First-principles data

Q: What does r2SCAN give for ordered Mg0.5Hg0.5Se (I-42d)?
A: The atomic volume is 27.8 Å³ per atom.

Task: estimate the r2SCAN+rVV10 result for K2Ca2Si2O7 (C2/m).
Answer: atomic volume 14.4 Å³ per atom

Q: What does r2SCAN give for LuFeCo2 (R-3m)?
A: The atomic volume is 14.3 Å³ per atom.

Task: estimate the r2SCAN+rVV10 result for Sc5As4Te (Immm).
Answer: atomic volume 21.2 Å³ per atom

Task: estimate the LDA result for Ti2ZnN (P63/mmc).
Answer: atomic volume 12.4 Å³ per atom

Q: What does r2SCAN give for chalcopyrite ZnSiSb2?
A: The atomic volume is 27.5 Å³ per atom.

Task: estimate the B3LYP result for NaCu7P8N16 (I-4).
Answer: atomic volume 10.0 Å³ per atom

Q: What does r2SCAN give for HfTi2Al5 (I4/mmm)?
A: The atomic volume is 16.4 Å³ per atom.

Q: What does r2SCAN give for Fe7Co4Ga (C2/m)?
A: The atomic volume is 11.6 Å³ per atom.

Task: estimate the r2SCAN+rVV10 result for WCd11As24 (C222).
Answer: atomic volume 24.5 Å³ per atom

Q: What does r2SCAN give for Pb7BeSn24Te32 (R3m)?
A: The atomic volume is 33.5 Å³ per atom.

Task: estimate the r2SCAN+D4 result for α-thorium.
Answer: atomic volume 31.6 Å³ per atom
Experimentally, it has a volume of 32.86 Å³/atom (diffraction).